DFT results

With r²SCAN, we obtain for NaZnSnSb (P212121) a net magnetization of 0.00 Bohr magnetons per atom. With HSE06, we obtain for AlFeCsH6 (P312, trigonal) a calculated band gap of 3.04 eV. Calculations on MnCaNCl (Pmmn, orthorhombic) with HSE06+D3 (remark: relaxed again to a c axis 7% shorter than its try's) yield an ω of the strongest Raman mode in HSE06 of 539 cm⁻¹, a HSE06 differential Raman cross section per unit volume of the most intense peak above 50 cm⁻¹ of 960.9 10⁻⁹ per cm and steradian, a HSE06 Raman efficiency summed over all non-longitudinal modes above 50 cm⁻¹ of 1346.5 10⁻⁹ per cm and steradian, an area of the dominant Raman line normalised to that of the whole spectrum, from the HSE06 hybrid functional of 71 % and a maximum phonon frequency ω_max at Γ (HSE06, no NAC) of 539 cm⁻¹. Calculations on AuAgLi2 (Fm-3m, cubic) with PBEsol yield a ΔEf of -0.36 eV atom⁻¹. With r²SCAN, we obtain for Mo2Zr2GeC3 (P63/mmc, hexagonal) a volume per atom of 13.0 Å³/atom. Calculations on the (100) Nb2Ti surface (P21/m, monoclinic) with r2SCAN+rVV10 yield a work function of 3.59 eV. In the lab, Be2SiO4 (R-3) shows a volume of 8.85 Å³/atom (diffraction). Calculations on Be2SiO4 (R-3, rhombohedral) with r2SCAN, at 300 K with vibrations yield a r2SCAN volume at 300 K including vibrational effects of 8.91 Å³/atom. With r²SCAN, we obtain for the (10-10) Pb2Pd3Sb surface (P63/mmc, hexagonal) a work function of 4.24 eV.